rock-salt gallium(II) telluride
functional: PET-OMat-S (machine-learned potential)
volume: 26.0 Å³/atom
experiment: GaTe (C2/m): volume = 29.94 Å³/atom (diffraction)

ordered K₀.₅Rb₀.₅IO₃ [Pm]
functional: HSE12s
volume: 18.3 Å³/atom

Sr₂GaAuN [P4/mmm]
functional: SCAN+rVV10
volume: 22.2 Å³/atom

Zr₃IrCoNiAl₃ [P-6]
functional: PET-OMat-S (machine-learned potential)
volume: 16.4 Å³/atom

Nb4B2SnS [P-6m2]
functional: MACE-MPA-0 (machine-learned potential)
volume: 15.1 Å³/atom

MoTaCN [P31m]
functional: LAK
volume: 11.6 Å³/atom

MgHf₂C [R3m]
functional: r2SCAN meta-GGA
volume: 18.2 Å³/atom

Ba₂Al₇Ge [P-4m2]
functional: PET-OMat-S (machine-learned potential)
volume: 23.8 Å³/atom

ordered HgS₀.₈Se₀.₂ [I4/mmm]
functional: DFT (PBEsol)
volume: 20.9 Å³/atom

MgSnTe₂ [R-3m]
functional: DFT-LDA
volume: 28.4 Å³/atom

ordered ZnS₀.₅Se₀.₅ [Cm]
functional: HSE06 hybrid DFT
volume: 21.5 Å³/atom

SrGa₂Al₄ [Cmmm]
functional: r²SCAN+SOC
volume: 19.7 Å³/atom

Pb₂HgSn₂S₅ [R-3m]
functional: DFT-LDA
volume: 23.0 Å³/atom

CsCu₄S₃ [P4/mmm]
functional: r2SCAN meta-GGA
volume: 18.9 Å³/atom

IrGaS [Pmn21]
functional: PET-OMat-S (machine-learned potential)
volume: 16.7 Å³/atom

silicon dioxide [I-42d]
functional: r²SCAN+D3(BJ)-ATM
volume: 14.5 Å³/atom
experiment: SiO2 (P3221): volume = 12.56 Å³/atom (298 K, diffraction)